Simulation summary

Task: estimate the r2SCAN+rVV10 result for Ca4Sb2S in I-42d, #122.
Answer: electron effective mass m* 0.97 m_0

Task: estimate the r²SCAN result for YbGa in Pm-3m, #221.
Answer: DOS(E_F) 0.82 per eV per atom

Q: What does r²SCAN give for Sc2CoAs in Amm2, #38?
A: The E_form is -0.9 eV per atom.

Q: What does r²SCAN give for Cs3K2NpO6 in C2/m, #12?
A: The Cs 5p PDOS per atom integrated over occupied states is 5.9, the Cs 5p-band center vs. VBM (occupied states) is -7.82 eV, the K 3p PDOS per atom integrated over occupied states is 6.0, the K 3p-band center vs. VBM (occupied states) is -12.23 eV, the Np 6d PDOS per atom integrated over occupied states is 1.8 and the Np 6d-band center vs. VBM (occupied states) is -2.51 eV.

Task: estimate the r2SCAN+rVV10 result for C10H8ClCuN2S in P-1, #2.
Answer: bulk modulus B 15 GPa

Task: estimate the r²SCAN result for ZrZnInGa in Pmmm.
Answer: closest Zn–In contact distance 2.92 Å and closest Zr–Ga contact distance 2.92 Å

Q: What does r²SCAN give for La3N2S in P-3m1, #164?
A: The interband imaginary permittivity ε″ at 0.5 eV is 5.4, the interband imaginary permittivity ε″ at 0.75 eV is 26, the interband imaginary permittivity ε″ at 1 eV is 7.0, the interband imaginary permittivity ε″ at 1.25 eV is 2.7, the interband imaginary permittivity ε″ at 1.5 eV is 1.5 and the interband imaginary permittivity ε″ at 2 eV is 0.47.

Q: What does r²SCAN give for CaZnSn in P63/mmc, #194?
A: The ρλ along the worst axis is 358 ×10⁻¹⁶ Ω m².

Task: estimate the r²SCAN result for Sc2MgAl in P4/mmm, #123.
Answer: real part of the dielectric constant at a wavelength of 633 nm -4.9 and optical dielectric constant (imaginary part, 633 nm) 13

Q: What does r²SCAN give for NbNiAuZn in P4mm, #99?
A: The unscreened intraband plasma energy is 6.12 eV, the minimum unscreened ħω_p over polarizations is 4.49 eV, the lowest plasmon energy ħω_pl is 13.16 eV, the plasmonic figure of merit −ε′/ε″ at 633 nm is 0.35, the solar absorptance of an opaque sample is 36 % and the visible light transmittance of a 10 nm film is 30 %.

Q: What does r²SCAN give for GdCoSnH2 in P63/mmc, #194?
A: The closest Co–H contact distance is 1.58 Å, the closest Co–Sn contact distance is 2.49 Å and the closest Gd–H contact distance is 2.54 Å.

Task: estimate the r²SCAN result for Cs2Cu(SeO4)2 in P-1.
Answer: closest Se–O contact distance 1.62 Å, closest Cu–O contact distance 1.93 Å and closest Cs–O contact distance 2.99 Å

Q: What does r²SCAN give for BaCaIr2N2 in P-4m2, #115 (remark: metallic, and in good metals electrons carry most of the heat)?
A: The electronic part of the thermal conductivity at 300 K derived from the electrical resistivity via the W–F law is 150 W/(m·K), the bulk-to-shear modulus ratio is 2.18, the longitudinal wave velocity is 4.71 km s⁻¹, the shear sound velocity is 2.51 km s⁻¹, the average sound speed v_avg is 2.81 km s⁻¹, the Debye temp. is 316 K and the minimum phonon thermal conductivity is 0.77 W/(m·K).

Task: estimate the r2SCAN+U+rVV10 shifted to the HSE06 gap result for CsCrSnCl6 in P312, #149.
Answer: photon energy hν at the 1 per micron onset of direct absorption 2.81 eV, computed blueshift of the absorption onset from the bandgap 0.05 eV, photon energy hν at the 10 per micron onset of direct absorption 4.13 eV, α at 589 nm (direct transitions only) 0.00 per μm and photovoltaic efficiency limit of a 0.5 μm film from direct optical transitions 1.8 %

Q: What does r²SCAN give for Y3Si2 in P4/mbm, #127?
A: The magnetic Curie temperature is 51 K, the mean-field critical temperature is 67 K, the Curie-Weiss temperature θ_CW is 65 K and the magnon bandwidth W is 259 meV.

Task: estimate the r²SCAN result for Sc3TeS in P21/m, #11.
Answer: S 3p PDOS per atom integrated over occupied states 4.7 and occupied S 3p band center relative to the Fermi level -5.75 eV

Q: What does r²SCAN give for ZrCuSiAs-type LaZnAsO?
A: The Bader volume averaged over La sites is 19.9 Å³, the Bader volume averaged over Zn sites is 14.3 Å³, the Bader volume averaged over As sites is 28.6 Å³ and the Bader volume averaged over O sites is 13.4 Å³.

Q: What does r2SCAN+rVV10 give for Hg3Cd3P2Cl6 in P-3m1, #164?
A: The computed VBM–CBM gap is 2.7 eV.

Q: What does r2SCAN+rVV10 give for Y6SbTe2Se3 in C2/m, #12?
A: The unscreened plasma frequency is 3.35 eV, the Fermi velocity v_F (rms) is 5.29 ×10⁵ m/s, the resistivity–mean free path product (ρλ) is 24.8 ×10⁻¹⁶ Ω m², the minimum plasma frequency is 2.58 eV, the maximum plasma energy ħω_p is 3.68 eV and the ρλ product along the best axis is 20.6 ×10⁻¹⁶ Ω m².

Q: What does r2SCAN+rVV10 give for RbLiPaTe4 in P21/m, #11?
A: The average QTAIM charge of Rb is 0.79 e, the average QTAIM charge of Li is 0.86 e, the average QTAIM charge of Pa is 1.87 e and the average QTAIM charge of Te is -0.88 e.

Task: estimate the r2SCAN shifted to the HSE06 gap + SOC result for BiI3 in P-31m.
Answer: n(0) 2.80, high-frequency dielectric constant ε_∞ 7.86, refractive index at 589 nm 3.74, long-wavelength refractive-index anisotropy 0.125, birefringence Δn at 589 nm 0.342 and photon energy hν at the 1 per micron onset of direct absorption 1.63 eV
Experimentally, BiI3 (R-3) has a refractive index of 3.13 (single crystal, at 1000 nm), an electronic permittivity of 7.1 (in the basal plane) and a size of the birefringence of 0.22 (single crystal, at 1200 nm, 295 K, uniaxial negative).

Q: What does r²SCAN give for Y4NiGe8 in Pmm2, #25 (remark: metallic, and in good metals electrons carry most of the heat)?
A: The bulk-to-shear modulus ratio is 1.58, the longitudinal wave velocity is 4.96 km s⁻¹, the shear sound velocity is 2.91 km s⁻¹, the average sound speed v_avg is 3.22 km s⁻¹, the Debye temp. is 352 K and the minimum phonon thermal conductivity is 0.81 W/(m·K).

Q: What does r²SCAN give for Hf5Ru6Sn in Immm, #71?
A: The Bader volume averaged over Hf sites is 12.6 Å³, the Bader volume averaged over Ru sites is 20.2 Å³ and the Bader volume averaged over Sn sites is 17.1 Å³.

Task: estimate the r2SCAN+U result for CoInGa2O6 in C2/c, #15.
Answer: principal component of the electric field gradient at the cobalt site 11.4 ×10²¹ V/m², asymmetry parameter of the electric field gradient at Co 0.15, Co quadrupolar coupling magnitude 116 MHz, max. NQR freq. (Co) 24.8 MHz, principal component of the electric field gradient at the indium site 6.38 ×10²¹ V/m² and asymmetry parameter of the electric field gradient at In 0.14

Task: estimate the r²SCAN result for PtInGe in C2/m, #12.
Answer: E_form -0.4 eV per atom

Task: estimate the r²SCAN result for SrLa2Ga4 in Immm.
Answer: interband imaginary permittivity ε″ at 3 eV 9.4 and interband imaginary permittivity ε″ at 5 eV 8.1

Task: estimate the r²SCAN result for CsPm(SeO4)2 in P-3.
Answer: principal component of the electric field gradient at the cesium site 5.64 ×10²¹ V/m², asymmetry parameter of the electric field gradient at Cs 0.00, Cs quadrupolar coupling magnitude 0.468 MHz, max. NQR freq. (Cs) 0.100 MHz, principal component of the electric field gradient at the selenium site -6.21 ×10²¹ V/m² and asymmetry parameter of the electric field gradient at Se 0.00

Task: estimate the r2SCAN+rVV10 result for YScSe3 in C2, #5.
Answer: effective mass of holes at 4° to the ab-plane normal 0.25 m_0, hole effective mass along the b axis 0.78 m_0 and valence-band hole effective mass at an angle of 4° to a 0.81 m_0

Q: What does r²SCAN give for Zr2NiPt in Amm2, #38?
A: The mean imaginary part of the interband dielectric function from 800 to 2500 nm is 44.

Q: What does r²SCAN give for Rh3Ge in I4/mcm, #140?
A: The bulk modulus B is 239 GPa.

Task: estimate the r²SCAN result for WNi9Sb2 in P4/mmm.
Answer: Bader volume averaged over W sites 13.5 Å³, Bader volume averaged over Ni sites 11.2 Å³ and Bader volume averaged over Sb sites 16.6 Å³

Q: What does GW (G0W0@r2SCAN) give for Ba3SrTi4O12 in I4mm, #107?
A: The Z factor at the valence band edge is 0.73, the Z factor at the conduction band edge is 0.75 and the computed band gap including spin-orbit coupling is 3.56 eV.